Calculated properties

crystal, symmetry, system, theory, remark, result, experiment
ScInN2, R3m, "Ge substituting for N (site 1 of 8), 1 in 24", r2SCAN, -, computed widest gap near the Fermi level 0.349 eV; computed gap between filled and empty levels 0.000 eV, -
Mg4Zn3O7, "R3, #146", "neutral V_O (site 1 of 3), simulation box of 28 atoms", HSE06, -, computed widest gap near the Fermi level 3.569 eV; computed gap between filled and empty levels 3.569 eV, -
CaGd2O4, Fd-3m, "neutral Gd vacancy, 28-atom cell", HSE06, -, computed widest gap near the Fermi level 4.058 eV; computed gap between filled and empty levels 0.000 eV; net spin moment of the cell 46 μB; largest spin moment on one atom 6.847 μB, -
CaIn2TiO6, "R3, #146", "neutral Ca_i, simulation box of 40 atoms", PBEsol, "doubtful: the moment doesn't fit the electron count, so bands are partly filled on this k-mesh", computed widest gap near the Fermi level 2.579 eV; computed gap between filled and empty levels 0.000 eV, -
MgCd3Zn2O6, R3, "La substituting for Mg, 1 in 4", r²SCAN+D4, -, computed widest gap near the Fermi level 0.821 eV; computed gap between filled and empty levels 0.000 eV, -
Pb5SnSSe5, "P1, #1", "neutral S_Se (site 3 of 5), simulation box of 36 atoms", HISS+SOC, -, computed widest gap near the Fermi level 0.432 eV; computed gap between filled and empty levels 0.432 eV, -
zinc blende ZnS, -, "Sc_Zn, 1-in-27 replacement", HSE06, "doubtful: the k-mesh, or the interpolation on it, may be too coarse", computed widest gap near the Fermi level 3.131 eV; net spin moment of the cell 1 μB; largest spin moment on one atom 0.014 μB, "undoped ZnS (sphalerite, F-43m): band gap = 3.7 eV (0 K)"
YSc5AlN7, "Cm, #8", "neutral V_N (site 1 of 7), simulation box of 28 atoms", HSE06, -, computed widest gap near the Fermi level 0.773 eV; computed gap between filled and empty levels 0.000 eV, -
Na2HOBr, "P2_1/m, #11", "neutral V_H, simulation box of 30 atoms", DD-RSH-CAM, doubtful, computed widest gap near the Fermi level 6.473 eV, -
Mg3Zn3S4Se2, Cm, "P substituting for Se (next to 2 Mg and 2 Zn), 1 in 6", DD-r²SCANH, doubtful, computed widest gap near the Fermi level 2.201 eV, -
KNaPb2Br6, "R3, #146", -, HSE06, -, computed widest gap near the Fermi level 3.507 eV; computed gap between filled and empty levels 3.507 eV, -
AgGaP2Se6, "P-31c, #163", -, CAM-B3LYP, -, computed widest gap near the Fermi level 4.293 eV; computed gap between filled and empty levels 4.293 eV, "AgGaP2Se6 (β, trigonal): band gap = 1.91 eV"
Nb2O5, "P-1, #2", -, optB88-vdW, -, computed widest gap near the Fermi level 2.171 eV; computed gap between filled and empty levels 2.171 eV, Nb2O5 (amorphous): band gap = 3.4 eV
CuBSSe, "I2_12_12_1, #24", "neutral V_Cu, simulation box of 32 atoms", r2SCAN, -, computed widest gap near the Fermi level 2.043 eV; computed gap between filled and empty levels 0.000 eV, -
LiSc2NbO6, "R3, #146", "neutral V_Sc (site 2 of 2), simulation box of 40 atoms", B3PW91, -, computed widest gap near the Fermi level 2.730 eV; computed gap between filled and empty levels 2.497 eV; net spin moment of the cell 3 μB; largest spin moment on one atom 0.716 μB, -
Al7P6As, "R3m, #160", -, r²SCAN-L, -, computed widest gap near the Fermi level 1.584 eV; computed gap between filled and empty levels 1.584 eV, -
MnCN2, R-3m, "P substituting for N, 1 in 16", OFR2, -, computed widest gap near the Fermi level 0.896 eV; computed gap between filled and empty levels 0.896 eV, "undoped MnCN2 (R-3m): band gap = 3.4 eV (powder, 295 K, N K-edge X-ray emission and absorption)"
Cs2KMoF6, "Fm-3m, #225", "neutral Cs_i, simulation box of 30 atoms", DD-PBE0, -, computed widest gap near the Fermi level 3.362 eV; computed gap between filled and empty levels 1.636 eV; net spin moment of the cell 8 μB; largest spin moment on one atom 2.001 μB, -
AgAlS2, P3m1, "Bi substituting for S (4-fold site), 5.56% Bi", PBE0, -, computed widest gap near the Fermi level 0.750 eV; computed gap between filled and empty levels 0.000 eV; largest spin moment on one atom 0.306 μB, "undoped AgAlS2 (I-42d): band gap = 3.13 eV (single crystal, room-temperature gap)"
MgSiO3 post-perovskite, Cmcm, "Ti substituting for Mg, 1 in 10", HSE06, -, computed widest gap near the Fermi level 3.918 eV; computed gap between filled and empty levels 2.583 eV; net spin moment of the cell 2 μB, "undoped MgSiO3 (enstatite, Pbca): band gap = 8.8 eV (300 K, normal-incidence specular reflectance)"
Mg2Zn5O7, "Imm2, #44", "neutral V_Zn (site 3 of 3), simulation box of 28 atoms", M06-SX, -, computed widest gap near the Fermi level 1.637 eV; computed gap between filled and empty levels 0.000 eV; net spin moment of the cell 1.999 μB; largest spin moment on one atom 0.411 μB, -
Ga4Al4ON7, R3m, middle pair, PBEsol, -, computed widest gap near the Fermi level 1.792 eV; computed gap between filled and empty levels 0.000 eV, -
Ba5Nb4O15, P-3m1, "Li substituting for Nb (3-fold site), 1 in 4", EV93, doubtful, computed widest gap near the Fermi level 1.281 eV, "undoped Ba5Nb4O15 (P-3m1): band gap = 3.91 eV (powder, diffuse reflectance onset)"
half-Heusler TiPtGe, -, "Sr_Ti, 1-in-8 replacement", HSE06, -, computed widest gap near the Fermi level 1.186 eV; computed gap between filled and empty levels 0.000 eV, -